compound & space group & measured & method & B$_0$ [GPa] \\
\hline
Hf$_2$MnCdO$_7$ & #63 & - & r2SCAN & 209 \\
GaFe$_6$Ge & #225 & - & r2SCAN & 155 \\
PtAg$_2$S$_3$ & #12 & - & r2SCAN+rVV10 & 54 \\
Fe$_3$Ti$_2$Sb$_2$ & #160 & - & r2SCAN & 86 \\
ZrHf$_2$CaN$_4$ & #194 & - & r2SCAN & 220 \\
Ni$_2$SiP$_3$ & #148 & - & LDA & 165 \\
Ti$_3$C$_2$O$_2$ & #166 & - & r2SCAN+rVV10 & 113 \\
In$_3$ZnS$_4$ & #156 & - & r2SCAN+rVV10 & 36 \\
Ba7Ru8O32 & P-4 & - & r2SCAN & 49 \\
ZrN & P63/mmc & ZrN (Fm-3m): bulk modulus = 248 GPa & LDA & 281 \\
Sc$_{22}$KC$_{17}$ & #2 & - & r2SCAN & 108 \\
ReW$_3$Zr$_2$ & #194 & - & r2SCAN & 233 \\
Al$_3$Cu$_4$ & #148 & - & r2SCAN & 142 \\
NiBi$_2$O$_4$ & #130 & - & r2SCAN+U & 71 \\
OsSi$_2$P$_4$ & #4 & - & r2SCAN & 150 \\
VBa$_3$Se$_5$ & #140 & - & r2SCAN+rVV10 & 39 \\
Bi$_2$Ba$_5$S$_2$ & #36 & - & r2SCAN+rVV10 & 29 \\
GaSCl & #156 & - & r2SCAN+D4 & 28 \\
perovskite ScSmO$_3$ & - & - & r2SCAN & 177 \\
MgZn3Se4 & I-42m & - & r2SCAN & 61 \\
Hf$_4$KN$_5$ & #166 & - & PBEsol & 178 \\
MoBi$_{12}$O$_{20}$ & #197 & - & PBEsol & 40 \\
L21 AlNbRu$_2$ & - & - & r2SCAN & 249 \\
NaNi2AlO6 & P1 & - & r2SCAN+U+rVV10 & 72 \\
Bi$_3$Sb & #166 & - & r2SCAN+D4 & 32 \\
In$_3$Ni & #62 & - & r2SCAN & 77 \\
ZnCdAsI & #33 & - & r2SCAN+rVV10 & 36 \\
V$_2$KO$_5$ & #11 & - & PBEsol & 18 \\
LaLi$_3$As$_2$ & #31 & - & r2SCAN & 45 \\
GaIn$_2$TlO$_5$ & #194 & - & r2SCAN & 142 \\
AlNa$_3$O$_3$ & #12 & - & r2SCAN & 59 \\
beta-CrHgO$_4$ & - & - & r2SCAN+U & 49 \\